Calculated properties

PdCu4Sb (F-43m, No. 216) / r2SCAN / unit cell dimension a 6.916 Å / ρ 9.684 g/cc / mean distance to the closest neighbouring atom 2.579 Å / minimum first-shell coordination distance d_min of Cu 2.435 Å / largest Cu–ligand distance in the first coordination shell 2.456 Å
Ge2BiSbSe5 (Cm, No. 8), uniaxially strained by -1% along [100] / r2SCAN / unit cell dimension a 12.73 Å / unit-cell parameter b 5.751 Å / unit-cell edge length c 9.044 Å / ρ 5.862 g/cc / mean distance to the closest neighbouring atom 2.612 Å / minimum first-shell coordination distance d_min of Se 2.498 Å
α′-CoFe, biaxial ε_∥ = -3%, (111) plane / r2SCAN / unit cell dimension a 2.798 Å / ρ 8.712 g/cc / mean distance to the closest neighbouring atom 2.397 Å / minimum first-shell coordination distance d_min of Fe 2.397 Å / largest Fe–ligand distance in the first coordination shell 2.500 Å / out-of-plane strain ε_⊥ for the (111) orientation 1.731 %; vs measured: unstrained CoFe (wairauite, Pm-3m): a = 2.856 Å, density = 8.2 g/cm³
CoFCl (P21/m) / r2SCAN+rVV10 / unit cell dimension a 5.563 Å / unit-cell parameter b 3.350 Å / unit-cell edge length c 5.718 Å / ρ 3.694 g/cc / mean distance to the closest neighbouring atom 2.148 Å / lattice angle β of the conventional cell 107.0 °
LaNbS4 (I4_1/a, No. 88) / r2SCAN / unit cell dimension a 6.443 Å / unit-cell edge length c 14.52 Å / ρ 3.968 g/cc / mean distance to the closest neighbouring atom 2.406 Å / average distance d_avg from La to the 8 nearest atoms 3.004 Å
CsScS2 (P6_3/mmc, No. 194), uniaxially strained by -3% along [1-100] / HSE06 / unit cell dimension a 3.801 Å / unit-cell edge length c 15.91 Å / ρ 3.959 g/cc / mean distance to the closest neighbouring atom 2.792 Å / minimum first-shell coordination distance d_min of S 2.588 Å / largest S–ligand distance in the first coordination shell 2.630 Å
Na4ZnAs2 (R-3m, No. 166), biaxial ε_∥ = -0.8%, (0001) plane / HSE06 / unit cell dimension a 5.067 Å / unit-cell edge length c 25.36 Å / ρ 2.713 g/cc / mean distance to the closest neighbouring atom 2.693 Å / minimum first-shell coordination distance d_min of As 2.301 Å / largest As–ligand distance in the first coordination shell 2.301 Å
Cu4MnSe4 (I-42m, No. 121), at 4 GPa / r2SCAN / unit cell dimension a 5.464 Å / unit-cell edge length c 11.10 Å / ρ 6.263 g/cc / mean distance to the closest neighbouring atom 2.382 Å / minimum first-shell coordination distance d_min of Mn 2.448 Å / largest Mn–ligand distance in the first coordination shell 2.732 Å
SnSi4Ge2C (Cm, No. 8), biaxial ε_∥ = -1.5%, (001) plane / r2SCAN / unit cell dimension a 12.27 Å / unit-cell parameter b 3.682 Å / unit-cell edge length c 6.782 Å / ρ 4.268 g/cc / mean distance to the closest neighbouring atom 2.179 Å / minimum first-shell coordination distance d_min of Sn 2.544 Å
Ga3B2NAs4 (R3m, No. 160) / r2SCAN / unit cell dimension a 3.592 Å / unit-cell edge length c 44.74 Å / ρ 5.426 g/cc / mean distance to the closest neighbouring atom 2.096 Å
MnCuGa (P6_3/mmc, No. 194), biaxial ε_∥ = +1.6%, (11-20) plane / r2SCAN / unit cell dimension a 4.202 Å / unit-cell edge length c 5.515 Å / ρ 7.508 g/cc / mean distance to the closest neighbouring atom 2.522 Å / minimum first-shell coordination distance d_min of Cu 2.404 Å / largest Cu–ligand distance in the first coordination shell 2.816 Å
L12 NbRu3, biaxial ε_∥ = -2.4%, (111) plane / r2SCAN / unit cell dimension a 3.831 Å / ρ 11.71 g/cc / mean distance to the closest neighbouring atom 2.672 Å / minimum first-shell coordination distance d_min of Nb 2.672 Å / largest Nb–ligand distance in the first coordination shell 2.745 Å / out-of-plane strain ε_⊥ for the (111) orientation 1.582 %
BeZnTe2 (Pmn2_1, No. 31), uniaxially strained by +2.4% along [001] / r2SCAN / unit cell dimension a 4.124 Å / unit-cell parameter b 8.278 Å / unit-cell edge length c 6.024 Å / ρ 5.323 g/cc / mean distance to the closest neighbouring atom 2.501 Å / minimum first-shell coordination distance d_min of Be 2.452 Å
LuAl2Si2 (P-3m1, No. 164) / r2SCAN / unit cell dimension a 4.163 Å / unit-cell edge length c 6.399 Å / ρ 4.929 g/cc / mean distance to the closest neighbouring atom 2.569 Å / minimum first-shell coordination distance d_min of Si 2.486 Å / largest Si–ligand distance in the first coordination shell 2.517 Å
wurtzite zinc(II) oxide / r2SCAN / unit cell dimension a 3.239 Å / unit-cell edge length c 5.231 Å / ρ 5.688 g/cc / mean distance to the closest neighbouring atom 1.975 Å / minimum first-shell coordination distance d_min of O 1.975 Å / largest O–ligand distance in the first coordination shell 1.980 Å; vs measured: a = 3.25, c = 5.206 Å, density = 5.606 g/cm³ (zincite)
ordered Ba0.5Sr1.5Zn (P4mm, No. 99) / PBEsol / unit cell dimension a 3.927 Å / unit-cell edge length c 14.20 Å / ρ 4.026 g/cc / mean distance to the closest neighbouring atom 3.333 Å
Rb2CsKAg4S4 (C2/m, No. 12), biaxial ε_∥ = +1%, (100) plane / HSE06 / unit cell dimension a 21.14 Å / unit-cell parameter b 4.437 Å / unit-cell edge length c 7.718 Å / ρ 4.440 g/cc / mean distance to the closest neighbouring atom 2.876 Å / minimum first-shell coordination distance d_min of S 2.543 Å
Hf6Al3CN2 (C2/m) / r2SCAN / unit cell dimension a 5.546 Å / unit-cell parameter b 9.605 Å / unit-cell edge length c 7.408 Å / ρ 10.36 g/cc / mean distance to the closest neighbouring atom 2.424 Å / lattice angle β of the conventional cell 104.4 °
Na3VS2Se2 (Cmm2, No. 35) / r2SCAN / unit cell dimension a 9.491 Å / unit-cell parameter b 10.08 Å / unit-cell edge length c 6.926 Å / ρ 1.714 g/cc / mean distance to the closest neighbouring atom 2.423 Å
CsKBe2Br6 (Cm, No. 8), biaxial ε_∥ = -0.75%, (100) plane / r2SCAN / unit cell dimension a 14.21 Å / unit-cell parameter b 7.366 Å / unit-cell edge length c 6.121 Å / ρ 3.471 g/cc / mean distance to the closest neighbouring atom 2.426 Å / minimum first-shell coordination distance d_min of Br 2.144 Å
Au2Ge2BiSb (Pm) / r2SCAN / unit cell dimension a 5.016 Å / ρ 10.59 g/cc / mean distance to the closest neighbouring atom 2.695 Å / minimum first-shell coordination distance d_min of Ge 2.603 Å / largest Ge–ligand distance in the first coordination shell 2.659 Å
COTe (R3m) / HSE06+D3 (remark: doubtful: two programs disagree under rev-vdW-DF2) / unit cell dimension a 7.054 Å / unit-cell edge length c 6.308 Å
coesite (silicon dioxide), biaxial ε_∥ = +1.2%, (100) plane / r2SCAN / unit cell dimension a 7.136 Å / unit-cell parameter b 12.55 Å / unit-cell edge length c 7.220 Å / ρ 2.850 g/cc / mean distance to the closest neighbouring atom 1.615 Å / minimum first-shell coordination distance d_min of Si 1.609 Å; vs measured: SiO2 (moganite, monoclinic I2/a, C2/c): a = 8.711, b = 4.864, c = 10.714 Å (100 K, synchrotron X-ray powder diffraction, on the paper's own axes); unstrained SiO2 (α tridymite, C2/c): density = 2270 kg/m³
TiIrGe (P-6m2, No. 187), uniaxially strained by -1.5% along [0001] / r2SCAN / unit cell dimension a 4.262 Å / unit-cell edge length c 2.822 Å / ρ 11.70 g/cc / mean distance to the closest neighbouring atom 2.581 Å / minimum first-shell coordination distance d_min of Ti 2.822 Å / largest Ti–ligand distance in the first coordination shell 2.837 Å